DFT results

We ran PET-OMAD-S (machine-learned potential) on ZrSi2Nb2N5 (space group R3m) and found that its formation energy is -0.9 eV atom⁻¹.
When cubic perovskite calcium hafnate (at 8 GPa) is calculated with WC, the average electron effective mass is 0.48 m_e.
We ran PBE on CrCuAsI (space group No. 160) (+3% biaxial strain in the (0001) plane) and found that its a-axis length is 4.027 Å, its lattice parameter c is 20.06 Å, its mass per unit volume is 5.611 g/cm3, its nearest-neighbor distance averaged over all atoms is 2.463 Å, its smallest first-neighbour distance of iodine is 2.674 Å and its d_max from I to its first coordination shell is 2.674 Å.
When In3BN4 (space group No. 8) is calculated with LDA, the mass per unit volume is 6.816 g/cm3, the nearest-neighbor distance averaged over all atoms is 1.838 Å, the a-axis length is 11.83 Å, the b is 3.319 Å, the lattice parameter c is 5.677 Å and the conventional unit cell angle β is 116.0 °.
We ran r²SCAN on zircon (ZrSiO4) (+0.5% biaxial strain in the (100) plane) (remark: doubtful) and found that its average electron effective mass is 3.42 m_e.
When Ga2AlP2Sb (space group P3m1) (on the lattice of Ga2AlAs2Sb) is calculated with SevenNet-0 (machine-learned potential), the Hill-averaged shear modulus GH is 24.13 GPa, the Young's modulus (Voigt–Reuss–Hill average) is 58.24 GPa, the elastic stiffness constant C11 is 67.04 GPa, the elastic stiffness constant C12 is 17.58 GPa, the elastic stiffness constant C13 is 14.57 GPa and the elastic stiffness constant C33 is 70.26 GPa.
We ran r²SCAN+rVV10 on Ga2NP (space group No. 156) (+3% biaxial strain in the (0001) plane) (remark: doubtful: it includes the strain energy of another functional's geometry) and found that its strain energy is 38.97 meV per atom.
We ran PBE on LuNbO4 (lutetium niobate) (space group No. 65) and found that its calculated band gap is 2.3 eV.
We ran rSCAN on Pt6GeSi2 (space group P-6) (remark: doubtful: it includes the strain energy of another functional's geometry) and found that its formation energy is -0.6 eV atom⁻¹.
We ran PBE0@PBE on CdPO3 (space group No. 146) (+2.4% uniaxial strain along [0001]) and found that its calculated minimum vertical band gap is 3.277 eV.
We ran r²SCAN+rVV10 on TiLaO2S (space group No. 123) (remark: doubtful: it includes the strain energy of another functional's geometry) and found that its formation energy is -2.9 eV atom⁻¹.
When tetragonal SrTiO3 (space group I4/mcm) is calculated with PBE, the lowest q = 0 optical phonon frequency ν_opt (minus sign if imaginary) is -132.1 cm^-1, the average ε∞ is 6.347 and the polarization-averaged long-wavelength refractive index is 2.519. In the lab, SrTiO3 (Pm-3m) shows an electronic permittivity of 6.1 (refractive index squared). In the lab, SrTiO3 (cubic, Pm-3m) shows a refractive index of 2.41 (mean index).
When the yttrium lead tin oxide Y2PbSnO6 (space group No. 148) is calculated with MACE-MPA-0 (machine-learned potential), the elastic stiffness constant C44 is 37.24 GPa, the ν (Hill average) is 0.315, the polycrystalline longitudinal sound velocity is 5.138 km/s, the aggregate shear-wave velocity VS is 2.668 km/s and the ΘD (elastic) is 353.1 K.
When the lithium molybdenum sulfide LiMo3S6 (space group No. 164) is calculated with GFN1-xTB (tight binding), the lowest q = 0 optical phonon frequency ν_opt (minus sign if imaginary) is 28.77 cm^-1.
We ran MS2 on SbTe (space group No. 225) (started as rocksalt) and found that its density of states within about 0.2 eV of the Fermi energy is 0.643 states/eV per atom.
When Sc4RuZnGa2 intermetallic (space group No. 166) (-1.5% uniaxial strain along [0001]) is calculated with PBEsol, the avg. transverse strain εT is 0.287 %.
When the strontium lead titanium oxide SrPbTi2O6 (space group No. 123) (+2% biaxial strain in the (001) plane, other dimensions held) is calculated with PBE (remark: doubtful), the average electron effective mass is 0.68 m_e.
When Nb2AsP (space group No. 44) (-1% uniaxial strain along [100]) is calculated with MACE-MPA-0 (machine-learned potential), the strain energy is 1.364 meV per atom and the σ (uniaxial, tension positive) is -2.668 GPa.
When ScAl2 (space group Fd-3m) (on the lattice of DyAl2) is calculated with PBEsol, the Hill-averaged shear modulus GH is 52.23 GPa, the Young's modulus (Voigt–Reuss–Hill average) is 121.0 GPa, the elastic stiffness constant C11 is 137.4 GPa, the elastic stiffness constant C12 is 19.68 GPa, the elastic stiffness constant C44 is 48.23 GPa and the ν (Hill average) is 0.158.
We ran PBEsol on the magnesium cadmium zinc sulfide MgCd3Zn2S6 (space group No. 156) and found that its lowest q = 0 optical phonon frequency ν_opt (minus sign if imaginary) is 27.73 cm^-1, its average ε∞ is 5.828 and its polarization-averaged long-wavelength refractive index is 2.414.
When ThCoGa4 intermetallic (space group No. 63) (-1.5% uniaxial strain along [001]) is calculated with r²SCAN (remark: doubtful: the k-mesh, or the interpolation on it, may be too coarse), the density of states within about 0.4 eV of the Fermi energy is 0.383 states/eV per atom.
We ran AM05 on NbAl5 (space group P6322) (+1.6% uniaxial strain along [0001]) and found that its atomic volume is 16 Å^3/atom.
When HfSnSi2O8 (space group No. 47) is calculated with MACE-MPA-0 (machine-learned potential), the lowest q = 0 optical phonon frequency ν_opt (minus sign if imaginary) is 91.70 cm^-1.
We ran r²SCAN on NiPt3GeSi3 (space group No. 6) and found that its atomic volume is 15 Å^3/atom.
When GeSi3O8 (space group No. 143) is calculated with PET-OMat-S (machine-learned potential), the atomic volume is 17 Å^3/atom.
We ran CHGNet 0.3.0 (machine-learned potential) on InAl2P3 (space group Cmc21) (-0.75% biaxial strain in the (001) plane) and found that its strain energy is 0.518 meV per atom and its mean in-plane stress σ∥ (positive = tensile) is -0.454 GPa.
When marcasite-type FeSe2 (space group Pnnm) is calculated with GW (G0W0@PBE), the calculated band gap is 0.6 eV. In experiments on it, the band gap is 1.0 eV (orthorhombic).
We ran LDA on B2 AuMg (space group No. 221) and found that its atomic volume is 17 Å^3/atom. In the lab, it shows a volume of 17.31 Å³/atom (diffraction).
We ran PBE on antiperovskite Cr3GaN (space group Pm-3m) and found that its a-axis length is 3.822 Å, its mass per unit volume is 7.130 g/cm3, its nearest-neighbor distance averaged over all atoms is 2.069 Å, its smallest first-neighbour distance of chromium is 1.911 Å and its d_max from Cr to its first coordination shell is 1.911 Å. In the lab, Cr3GaN (Pm-3m) shows a = 3.879 Å (cubic antiperovskite).
When KSbN2O8 (space group No. 148) (+3% biaxial strain in the (0001) plane) is calculated with PBE, the a-axis length is 4.749 Å, the lattice parameter c is 23.35 Å, the mass per unit volume is 3.460 g/cm3, the nearest-neighbor distance averaged over all atoms is 1.562 Å, the smallest first-neighbour distance of nitrogen is 1.237 Å and the d_max from N to its first coordination shell is 1.237 Å.
When the tungsten molybdenum rhenium sulfide W2MoReS8 (space group No. 156) is calculated with GFN1-xTB (tight binding) (remark: doubtful: it relaxed to a cell whose proportions differ from the given one's by over 8%), the atomic volume is 17 Å^3/atom.
When BeCd2HgSe4 (space group Pm) is calculated with HSE06@PBE, the calculated minimum vertical band gap is 1.251 eV.